Simulation summary

[GGA-PBEsol] TaCo5Zn4 (space group P4/mmm) (remark: doubtful: the cell is unstable against strain in DFT): modulus of rigidity (Hill average) = 72.07 GPa, modulus of elasticity (Hill average) = 191.7 GPa, elastic tensor component C11 = 230.2 GPa, elastic tensor component C12 = 185.6 GPa, elastic tensor component C13 = 148.7 GPa, elastic tensor component C33 = 267.9 GPa
[PET-OMat-S (machine-learned potential)] hexagonal NiCaSi2 (space group No. 194) (remark: without LO-TO splitting): maximum zone-center phonon frequency (no LO-TO splitting) = 325 cm⁻¹
[MACE-MPA-0 (machine-learned potential)] tetragonal SnPbAl2Rb2 (space group No. 99): wavenumber of the lowest-lying optical phonon at the Brillouin zone centre (negative if imaginary) = 39.20 cm⁻¹
[r2SCAN meta-GGA] La4SiGe3 (space group Cm): D_calc = 6.209 g/cm^3, average distance from each atom to its closest neighbor = 2.895 Å, lattice parameter along the a axis = 9.253 Å, unit-cell parameter b = 8.183 Å, c-axis lattice parameter = 6.118 Å, conventional unit cell angle β = 112.2 °
[GGA-PBEsol] FePt4Pd3 (space group I4/mmm): total magnetic moment per atom = 0.65 μ_B/atom
[HSE12] rhombohedral VCr3MgTe8 (space group No. 160): largest local spin magnetic moment μ_spin = 3.395 μ_B
[CHGNet 0.3.0 (machine-learned potential)] orthorhombic Ru2CuAg3 (space group No. 38), -1.5% (001) biaxial strain: energy difference ΔE with respect to the unstrained lattice = 4.477 meV/atom, mean in-plane stress σ∥ (positive = tensile) = -3.119 GPa
[r2SCAN meta-GGA] tetragonal Ni4PtCoMn4 (space group No. 83), +2% (001) biaxial strain (remark: not the ground state): total magnetic moment per atom = 1.97 μ_B/atom
[vdW-DF2] monoclinic BiBr3 (space group No. 14), +0.5% uniaxial strain parallel to [010]: V/N = 36.8 Å³/atom; vs expt.: unstrained BiBr3 (C2/m): volume 36.37 Å³/atom (diffraction)
[HSE06 hybrid DFT] TaNbAsP (space group Cm), +4.5% shear strain between [100] and [010]: calculated Eg = 0.00 eV
[GGA-PBEsol] tetragonal Re3Ge (space group No. 139) (remark: without LO-TO splitting): maximum zone-center phonon frequency (no LO-TO splitting) = 200 cm⁻¹
[HSE06 hybrid DFT] tetragonal Al2Mo2Ti (space group No. 127): V/N = 15.3 Å³/atom
[r2SCAN meta-GGA] orthorhombic Al4Ni2TaTi (space group No. 25): mean density of states in a window of roughly ±0.2 eV centred on EF = 0.607 states/eV per atom
[HSE06+D3(BJ)] orthorhombic ErSeBr (space group No. 59), with the lattice vectors of ErSeI: total magnetic moment per atom = 1.00 μ_B/atom
[r2SCAN meta-GGA] orthorhombic PtSi2 (space group No. 58): bulk elastic modulus = 161 GPa
[HSE06+D3(BJ)] monoclinic CHN5O3 (space group No. 9): calculated Eg = 4.53 eV
[rev-vdW-DF2] orthorhombic LiHTe (space group No. 26), +2.25% (100) biaxial strain, out-of-plane dimension fixed: calculated Eg = 1.95 eV
[r2SCAN meta-GGA] trigonal FeMnCsO6 (space group No. 163) (remark: not the ground state): V/N = 15.3 Å³/atom
[r2SCAN meta-GGA] K2Sc2Bi2S (space group I4/mmm) (remark: doubtful: it includes the strain energy of another functional's geometry): formation enthalpy = -1.16 eV atom⁻¹
[r2SCAN meta-GGA] Cu7Ag (space group P-6m2): lattice parameter along the a axis = 5.194 Å, c-axis lattice parameter = 4.205 Å, D_calc = 9.340 g/cm^3, average distance from each atom to its closest neighbor = 2.547 Å
[HSE06 hybrid DFT] Li6AsBi (space group P-6m2): conduction-band effective mass = 0.28 m0
[r2SCAN meta-GGA] trigonal Ni2PbF6 (space group No. 162) (remark: doubtful): directionally averaged hole effective mass (harmonic mean) = 2.298 m0
[PBEsol+DMFT] orthorhombic CoIr2Fe (space group No. 59), +2% (001) biaxial strain: largest screened d-shell local moment in the paramagnetic phase = 1.525 μ_B, highest instantaneous on-site magnetic moment of the d electrons = 2.259 μ_B, quasiparticle mass renormalisation = 2.435
[r2SCAN meta-GGA] tetragonal Rh4HfLa2Ge3 (space group No. 115), +1% (100) biaxial strain: c-axis lattice parameter = 10.97 Å, D_calc = 9.315 g/cm^3, average distance from each atom to its closest neighbor = 2.673 Å, smallest first-neighbour distance of hafnium = 2.624 Å, longest Hf bond length in the first coordination shell = 2.647 Å, out-of-plane strain normal to (100) = -1.091 %
[vdW-DF2] monoclinic Pt3Co7Fe2 (space group No. 8): mean density of states in a window of roughly ±0.4 eV centred on EF = 0.990 states/eV per atom, spin polarization near the Fermi level = -55.90 %, largest local spin magnetic moment μ_spin = 2.714 μ_B
[HSE06+D3(BJ)] monoclinic SnNbTi2S8 (space group No. 10), with the lattice vectors of Hf2NbSnS8: calculated Eg = 0.00 eV
[HSE06 hybrid DFT] monoclinic InScLa2O6 (space group No. 14), pressurized to 6 GPa (remark: doubtful): directionally averaged hole effective mass (harmonic mean) = 1.179 m0
[HSE06 hybrid DFT] tetragonal Au5Os4 (space group No. 139): V/N = 15.9 Å³/atom
[r2SCAN meta-GGA] trigonal GaIrSrO6 (space group No. 149): calculated Eg = 0.00 eV
[B1WC] tetragonal CuAgCa2S2F2 (space group No. 115): onset energy of strong light absorption (abs. coeff. 10/μm) = 4.130 eV, 589 nm reflectivity = 16.57 %, refractive index at 589 nm = 2.373, extinction coefficient at 589 nm = 0.000, refractive index at 193 nm = 2.368, extinction coefficient at 193 nm = 1.571
[r2SCAN meta-GGA] AlFe2B2 MAB phase, +0.8% (001) biaxial strain: calculated Eg = 0.00 eV; vs expt.: unstrained AlFe2B2 (Cmmm): band gap 0 eV (metallic, no gap)
[r2SCAN meta-GGA] orthorhombic RuSrS3 (space group No. 62): total magnetic moment per atom = 0.40 μ_B/atom